Crystal & Symmetry & Case & Theory & Remark & Result & measured \\
\hline
InReS₃ & R3, #146 & - & r²SCAN+rVV10 & - & mean atomic volume 24.6 A^3/atom & - \\
BaWCu₂ & R3̄m, #166 & - & r2SCAN & the magnetic order is undecided & magnetic moment 0.09 μB/atom & - \\
CrPoBr & P2₁/m, #11 & - & r²SCAN+rVV10 & - & site magnetic moment (max.) 3.34 μB; spontaneous magnetization 0.00 T; energy gain of the FM state over the most stable alternative spin configuration -43 meV per magnetic atom & - \\
CrMoF₇ & P1̄, #2 & - & r²SCAN+U+rVV10 & - & calculated band-gap energy 1.92 eV & - \\
Co₅AlSi₂ & Pbam, #55 & (201) surface plane & r2SCAN & - & work function 4.74 eV & - \\
Mo5NiP2 & Ima2 & - & r²SCAN+rVV10 & - & enthalpy of formation -0.31 eV/atom & - \\
Mg2TaN3 & C2/m & - & B3LYP & - & calculated minimum direct energy gap 3.00 eV; calculated band gap with SOC 2.59 eV; theoretical density 7.11 g/cm^3; formation energy with respect to competing phases 59 meV atom⁻¹ & - \\
Ba₂Bi₂OSe₄ & C2/m, #12 & - & r2SCAN & - & enthalpy of formation -1.47 eV/atom & - \\
CuMnSBr & Pmn2₁, #31 & - & r²SCAN+U+rVV10 & - & calculated band-gap energy 1.93 eV & - \\
MoB & Fm-3m & - & r2SCAN & - & mean atomic volume 11.0 A^3/atom & MoB (I41/amd): volume 10.23 Å³/atom (diffraction) \\
Nb₂VN₃ & P6̄m2, #187 & - & r2SCAN & - & enthalpy of formation -1.30 eV/atom & - \\
NbFe4Si2 & P42/mnm & - & r2SCAN & - & calculated band-gap energy 0.00 eV & - \\
Ba2IrHO3 & Immm & - & r2SCAN & - & enthalpy of formation -1.85 eV/atom & - \\
MgWMo₂Se₆ & P1̄, #2 & - & r²SCAN+rVV10 & - & mean atomic volume 20.4 A^3/atom & - \\
LaMgCu₄ & F4̄3m, #216 & (100) surface plane & r2SCAN & - & work function 3.63 eV & - \\
Au₂RuMoO₆ & P2₁/m, #11 & - & r2SCAN & - & enthalpy of formation -1.09 eV/atom & - \\
CuFeRh₂O₅ & P6₃/mmc, #194 & - & r²SCAN+U & - & theoretical density 6.60 g/cm^3; formation energy with respect to competing phases 35 meV atom⁻¹ & - \\
CuHfSnO5 & P21/c & - & r²SCAN+rVV10 & - & theoretical density 8.20 g/cm^3; formation energy with respect to competing phases 64 meV atom⁻¹; cohesion energy 5.88 eV/atom & - \\
LaCu₇O₁₂ & Im3̄, #204 & - & r²SCAN+U & - & magnetic moment 0.00 μB/atom & - \\
Al4Ge3SiSe4 & Pm & - & r²SCAN+rVV10 & - & mean atomic volume 23.9 A^3/atom & - \\
Cu₂Co₃SnS₈ & R3̄m, #166 & - & r²SCAN+rVV10 & - & magnetic moment 0.00 μB/atom & - \\
LiMoSiO₄ & Pnma, #62 & - & r²SCAN+U & - & enthalpy of formation -2.56 eV/atom & - \\
TiMnAs & P6̄2m, #189 & - & r2SCAN & - & incompressibility 120 GPa & - \\
BiAlO₃ & Pna2₁, #33 & spin-paired calculation & r2SCAN & - & calculated minimum direct energy gap 4.36 eV & - \\